DFT results

[r2SCAN meta-GGA] ordered Mg₀.₅Zn₀.₅O (R3m, rhombohedral), (112̄0) facet, 6.5-Å-thick slab: VBM depth below vacuum = 5.64 eV
[PET-OMat-S (machine-learned potential)] TaNbN (P3m1, trigonal), Mo_{Ta}, 1/9 substitution: energy of substitution = 0.98 eV
[r2SCAN meta-GGA] In2GaP3 (I-4m2), Ge substituting for Ga, under -1% of biaxial strain in the (001) plane (on the ordered crystal's own axes), 1 in 5 (remark: doubtful: it includes the strain energy of another functional's geometry): energy of substitution = 1.87 eV
[PET-OMat-S (machine-learned potential)] 2H-WSSe, Wᵢ⁰, 24-atom supercell, referenced to the pure elements (remark: doubtful: it includes the strain energy of another functional's geometry): energy of formation = 3.84 eV
[r2SCAN meta-GGA] Zr3WRu2Si3 (Amm2), (010) surface, 5.9 Å film: DOS within ~0.2 eV of EF = 0.866 states/eV per atom
[DFT (PBEsol)] alpha-quartz germanium oxide (P3₂21, trigonal), N_{O}, N doping level: 16.7% (remark: doubtful): max. atomic spin moment ms = 0.310 μB
[DFT (PBEsol)] Mn₂Fe₃ (Fmmm, orthorhombic): ΔEf = 0.07 eV/atom
[PET-OMat-S+D3(BJ) (machine-learned potential)] Pt₃SSe₅ (P31m, trigonal), 2D form, 1 layer thick: cleavage energy = 0.68 J m⁻²
[revTPSS] YSc₂InN₄ (I4̄m2, tetragonal), (100) facet, 9.3-Å-thick slab: VBM depth below vacuum = 3.64 eV
[PET-OMat-S (machine-learned potential)] Hf2ZrTiO8 (P-42m), neutral Hf vacancy, 24-atom cell, from the pure elements: energy of formation = 16.19 eV
[DFT (PBEsol)] B₅P₃As₂ (Imm2, orthorhombic): Hill shear modulus = 147.8 GPa, Hill-averaged Young's modulus = 338.3 GPa, Hill-averaged Poisson ratio = 0.144, empirical Vickers hardness estimate = 22.32 GPa
[PET-MAD-S 1.6 (machine-learned potential)] Nb₂MoCN₂ (P6̄m2, hexagonal), In_{Mo}, 1/4 substitution: energy of substitution = 2.53 eV
[HSE03] VTaO₄ (Pmma, orthorhombic): magnetic moment per atom = 0.33 μB per atom
[HSE06@PBE] orthorhombic magnesium silicon nitride: calculated largest energy gap near the Fermi level = 5.500 eV, calculated energy gap between occupied and unoccupied states = 5.500 eV; vs lab value: band gap = 5.6 eV (X-ray emission and absorption)
[DFT (PBEsol)] NaMoSO (R3m, rhombohedral), (112̄0) facet, 4.6-Å-thick slab: WF = 2.90 eV
[DFT-LDA] MoP₂ (molybdenum diphosphide) (Cmc2₁, orthorhombic), (100) facet, 9.4-Å-thick slab: calculated VBM–CBM gap = 0.00 eV; vs lab value: bulk MoP2 (orthorhombic Cmc21): band gap = 0 eV (metallic, no gap)